compound  space group  case  observed  functional  volume [Å³/atom]
MgNb2O6  P-31m, No. 162  -  MgNb2O6 (Pbcn): volume = 11.31 Å³/atom (diffraction)  DFT (r2SCAN)  12
AgCdHgBSe4  I-4, No. 82  uniaxial [100] strain of +1%  -  DFT (PBEsol)  23